First-principles data

Within DFT-r2SCAN, beta-gallium(III) selenide in Cc, monoclinic (+2% uniaxial strain along [001]) is found to have a hole effective mass mh* harmonically averaged over directions of 0.421 m₀, an E_strain of 2.147 meV/atom and a σ (uniaxial, tension positive) of 1.432 GPa. Within SevenNet-l3i5 (machine-learned potential), MnCo7 in P-6m2 is found to have a volume per atom of 10.4 Å³ per atom. Within DFT-r2SCAN, Co4RhTa in F-43m, cubic (remark: doubtful) is found to have a volume per atom of 12.3 Å³ per atom. Al5P2AsSb2 in Imm2 was studied in DFT-PBEsol, where its volume per atom equals 24.2 Å³ per atom. AgNi in P4/mmm, tetragonal was studied in DFT (LDA), where its computed electronic band gap equals 0.00 eV. Within r²SCAN+D3(BJ)-ATM, chlorothiazide form I (C7H6ClN3O4S2) (remark: doubtful: the cell isn't fully relaxed) is found to have a computed lowest direct bandgap of 3.755 eV. Th4N2As2SO in C222 was studied in DFT-HSE06, where its computed electronic band gap equals 0.96 eV. BiGeTe2Zr2 in P-4m2, tetragonal was studied in vdW-DF2, where its volume per atom equals 27.5 Å³ per atom. Co2MnNi4Pt in P4/mmm, tetragonal was studied in DFT (LDA), where its E_f equals 0.01 eV per atom. Within MACE-MPA-0 (machine-learned potential), Ba2ScBiPb2O9 in Cmmm is found to have an E_f of -1.95 eV per atom. Within TASK, As2Ru2SeTe in P-1, triclinic is found to have a computed lowest direct bandgap of 1.222 eV. HgPb4Se4Te in I4mm, tetragonal was studied in DFT-PBEsol, where its DOS within ~0.2 eV of EF equals 0.097 states/eV per atom. Within DFT-PBEsol, Al3As3Ga3PSb2 in Cm, monoclinic (-3% uniaxial strain along [100]) is found to have a computed lowest direct bandgap of 0.878 eV. NiPd5Si3 in I-4m2, tetragonal (-1% uniaxial strain along [100]) was studied in DFT-PBEsol, where its DOS within ~0.2 eV of EF equals 0.490 states/eV per atom, its E_strain equals 0.906 meV/atom and its σ (uniaxial, tension positive) equals -1.580 GPa. Ca2CrN3 in P-1, triclinic was studied in DFT (LDA), where its E_f equals -1.37 eV per atom. Cr7Ge in Pm-3, cubic (-1% biaxial strain in the (111) plane) was studied in DFT-PBEsol, where its volume per atom equals 11.4 Å³ per atom. HfO10Ti2Zr2 in R3m, rhombohedral (at 10 GPa) was studied in DFT-PBEsol, where its volume per atom equals 9.8 Å³ per atom. BPd6Zn2 in Fm-3m, cubic (on the lattice of Mg2Pd6B) was studied in mBEEF, where its computed electronic band gap equals 0.00 eV. Tl2PdF3Br in Amm2 was studied in B1WC, where its computed electronic band gap equals 2.46 eV. Within revPBE0, CuGe2O5 in P-1, triclinic (on the lattice of CdGe2O5) is found to have a computed electronic band gap of 3.73 eV. PbCd2SeTe2 in P3m1 (at 2 GPa) was studied in DFT-HSE06, where its volume per atom equals 34.8 Å³ per atom. O6SrTeZr in P312, trigonal was studied in DFT-PBEsol, where its ε(0) equals 11.9. Within M06-SX, Be4CdS3Te2 in Imm2, orthorhombic (+1.12% shear strain between [001] and [100]) is found to have a computed lowest direct bandgap of 2.206 eV. Within DFT-r2SCAN, MoO2PSr in P4/mmm, tetragonal (at 4 GPa) is found to have a DOS within ~0.2 eV of EF of 0.296 states/eV per atom. palladium disulfide in Pnnm, orthorhombic (+3.6% biaxial strain in the (100) plane) was studied in HSEsol, where its DOS within ~0.2 eV of EF equals 0.407 states/eV per atom. Li2AgAuAs4 in P1 (on the lattice of Li2AgAuP4) was studied in vdW-DF2, where its computed electronic band gap equals 0.00 eV. Experimentally, unstrained Bi (R-3m) has a volume of 35.39 Å³/atom (diffraction). Within DFT-HSE06, bismuth-IV (+4.5% uniaxial strain along [001]) is found to have a volume per atom of 31.7 Å³ per atom. Al5GaN5As in P1 (+2.4% biaxial strain in the (001) plane) was studied in DFT-r2SCAN, where its average electron effective mass equals 0.25 m₀. Within DFT-r2SCAN, B4N3P in Amm2 is found to have an E_f of -0.63 eV per atom. NbNi5RuW in Pmm2, orthorhombic (-1% biaxial strain in the (001) plane) was studied in DFT-PBEsol, where its DOS within ~0.2 eV of EF equals 1.229 states/eV per atom, its E_strain equals 2.428 meV/atom and its average in-plane stress (tensile positive) equals -3.110 GPa. Within r²SCAN+rVV10, Al4NiTi in F222, orthorhombic is found to have a volume per atom of 14.7 Å³ per atom. Within DFT (LDA), Al5Fe in P-62m, hexagonal (spins alternating (0001) planes) is found to have a total magnetic moment per atom of 0.00 μ_B/atom.